At the PET-OMat-S+D3(BJ) (machine-learned potential) level, BiS₂Sb₃Te₄ [R3m] (+2.4% biaxial strain in the (001) plane) shows a mean atomic volume of 30.1 Å^3/atom. At the PBEsol level, HfS₈SnZr₂ [I4̄] (at 4 GPa) shows a mean atomic volume of 19.5 Å^3/atom. At the PET-OMAD-S (machine-learned potential) level, AlAsBN [R3m] (on the lattice of AlBNP) shows a lowest ω_opt(Γ) (< 0 if imaginary) of 136.1 cm⁻¹. At the vdW-DF-C09 level, LaFeO3 [R3m] (remark: doubtful: it includes the strain energy of another functional's geometry) shows a formation energy of -2.62 eV atom⁻¹. Measurements on LaFeO3 (Pnma) find a formation enthalpy of -1374 kJ/mol (298 K). According to LDA, Au has a B0 of 191 GPa. Experiment gives it a bulk modulus of 171 GPa (isothermal). At the PBE+U level, CGd₂O₅ [Cmcm] shows a total magnetic moment per atom of 0.00 μB/atom. At the rigid-ion Morse (force field) level, diopside (CaMgSi2O6) [C2/c] (-1% biaxial strain in the (001) plane) shows a strain-induced change in total energy of 1.355 meV/atom and an avg. in-plane stress (+ = tension) of -2.006 GPa. According to MACE-MPA-0 (machine-learned potential), HfZrNb2O8 [P2/m] (remark: without LO-TO splitting) has a highest phonon wavenumber at q = 0 (without LO–TO splitting) of 621 cm⁻¹. At the PBE level, fluorite-type Cl₂Sr [Fm3̄m] shows a static relative permittivity of 8.5. When it is measured, the static permittivity is 9.19 (298 K). At the PBE level, NbRu₂Ti [Pmma] (+2% biaxial strain in the (001) plane) shows a d_max from Ru to its first coordination shell of 3.141 Å and a strain perpendicular to the (001) plane of -2.013 %. At the PBE level, β-Sn3N4 [P63/m] shows a B0 of 107 GPa. When Sn3N4 (Fd-3m) is measured, the bulk modulus is 158 GPa (powder, high-pressure X-ray diffraction in argon). According to LDA, a sheet of SnSe2 has a lowest ω_opt(Γ) (< 0 if imaginary) of 113.8 cm⁻¹. At the PBEsol level, SeZn shows a cell length a of 5.630 Å, a mass density of 5.373 g cm⁻³, a mean nearest-neighbor separation of 2.438 Å, a shortest bond length from Zn to its first coordination sphere of 2.438 Å and a d_max from Zn to its first coordination shell of 2.438 Å. When SeZn (F-43m) is measured, a = 5.67 Å (298 K) and the density is 5.261 g/cm³ (zincblende). At the rev-vdW-DF2 level, rock salt SeSn [Fm3̄m] shows a VRH shear modulus G of 30.39 GPa, a VRH Young's modulus of 76.19 GPa, a νH of 0.254, a speed of sound (longitudinal, polycrystalline) of 3.915 km s⁻¹, a transverse elastic wave velocity in the polycrystal of 2.249 km s⁻¹ and a θD from elastic constants of 246.9 K. When SeSn (Pnma) is measured, the Young's modulus is 26.4 GPa (ultrasonic pulse echo), the longitudinal speed of sound is 2730 m/s (ultrasonic pulse echo), the transverse speed of sound is 1250 m/s (ultrasonic pulse echo) and the Debye temperature is 189 K (polycrystal, calorimetric, T^3 term of the low-temperature heat capacity). When SeSn (α, Pnma) is measured, the shear modulus is 16 GPa and the Poisson's ratio is 0.22. According to PBE, AlO₃Y [I4/mcm] (remark: doubtful) has a hole effective mass (harmonic mean over directions) of 2.067 mₑ. According to PBE, C₈GeSi₇ [P3m1] (-1.5% uniaxial strain along [0001]) has a me* of 0.35 mₑ. At the PBEsol level, BaBrI [F4̄3m] (at 4 GPa) shows a mean atomic volume of 36.9 Å^3/atom. At the PBEsol level, HgTiO3 [R-3c] (+2% uniaxial strain along [1-100]) (remark: doubtful) shows a hole effective mass (harmonic mean over directions) of 3.889 mₑ. According to PET-MAD-S 1.6 (machine-learned potential), a sheet of GeO₄Sn (+1.6% uniaxial strain along a shortest lattice vector, other dimensions held) has a lowest ω_opt(Γ) (< 0 if imaginary) of 126.9 cm⁻¹. At the PBEsol level, Na2PtH6 [Fm-3m] (remark: without LO-TO splitting) shows a highest phonon wavenumber at q = 0 (without LO–TO splitting) of 2115 cm⁻¹. According to optB86b-vdW, NbS₄W [P6̄m2] (+2% biaxial strain in the (0001) plane) has a DOS within ~0.2 eV of EF of 0.452 states/eV per atom. At the PBE level, AlN₃ScY [I4mm] shows a mean atomic volume of 12.0 Å^3/atom. According to GW (G0W0 from PBE), InScN2 [P3m1] (+1% biaxial strain in the (0001) plane) has a theoretical E_gap of 2.06 eV. According to optB86b-vdW, rock salt NY (remark: doubtful: it includes the strain energy of another functional's geometry) has a formation energy of -1.97 eV atom⁻¹. Experiment gives it a formation enthalpy of -299.2 kJ/mol (cubic, 298 K).